First-principles data

Compound & Space group & System & Functional & Remark & Calculated band gap [eV] & experiment \\
\hline
Sn3Si2Ge2C3 & Cm & - & LDA & - & 0.00 & - \\
Hg3SSe2 & #119 & at the lattice parameters of Cd3SSe2 & PBEsol & - & 0.00 & - \\
Sr3CaS4 & #221 & - & DD-RSH-CAM & - & 4.25 & - \\
AgSbF6 (silver hexafluoroantimonate(V)) & #148 & at a pressure of 6 GPa & HSE06 & - & 3.89 & - \\
Mg3Zn3S2Te3Se & #8 & - & DD-RSH-CAM & - & 2.90 & - \\
LaMgPtGe2 & #119 & at the lattice parameters of SrMgPtGe2 & HSE06 & - & 0.00 & - \\
Sc2RuNi & #123 & at a pressure of 10 GPa & HSE06 & - & 0.00 & - \\
Mo2IrRh & #123 & (001) plane strained biaxially by +2.4% & HSE06 & - & 0.00 & - \\
Cs2AuBr & #63 & - & DD-r2SCANH & - & 1.88 & - \\
WSiO4 & #109 & - & HSE12s & - & 2.12 & - \\
AgCu2PS4 & #31 & uniaxial strain ε = +1.6% along [010] & HSE06 & - & 2.45 & - \\
AgF2 & P21/c & -0.5% biaxial strain in the (001) plane & HSE06 & - & 0.00 & unstrained AgF2 (alpha-AgF2, Pbca): band gap 2.2 eV (ceramic, spectroscopic ellipsometry) \\
Cd3HgZn2Te6 & #156 & - & GW (G0W0 from r2SCAN) & - & 1.10 & - \\
MgZnO2 & #160 & (0001) plane strained biaxially by -0.5% & HSE06 & - & 3.19 & Mg0.5Zn0.5O (alloy): band gap 4.5 eV (film) \\
Cu4Zr2Se3S3 & #8 & under biaxial strain of -4.5% in the (001) plane, other dimensions fixed & HSE06 & - & 0.92 & - \\
NbTiMo2 & #44 & at the lattice parameters of NbWMo2 & r2SCAN & - & 0.00 & - \\
Fe3CoPt2 & P4/mmm & - & HISS & doubtful: it relaxed to a cell whose proportions differ from the given one's by over 8% & 0.00 & - \\
Cs2TlCl3 & Immm & +1.5% biaxial strain in the (001) plane & WC & - & 3.93 & - \\
NiAs-type SnCu & - & (10-10) plane strained biaxially by -2.4% & HSE06 & - & 0.00 & - \\
HfV4 & #12 & at the lattice parameters of HfNb4 & PBEsol & - & 0.00 & - \\
chalcopyrite-type ZGP & - & (110) plane strained biaxially by -0.5% & r2SCAN & - & 1.41 & unstrained ZnGeP2 (I-42d): band gap 2.0 eV (single crystal, absorption edge and electroreflectance) \\
Be4Br6ICl & #1 & - & rVV10 & - & 4.51 & - \\
Ca4Mg2SSe5 & C2/m & - & HSE06 & - & 3.27 & - \\
Ag2O (argentous oxide) & #136 & - & r2SCAN+D3(BJ)-ATM & - & 0.00 & Ag2O (Pn-3m): band gap 1.46 eV (p-type) \\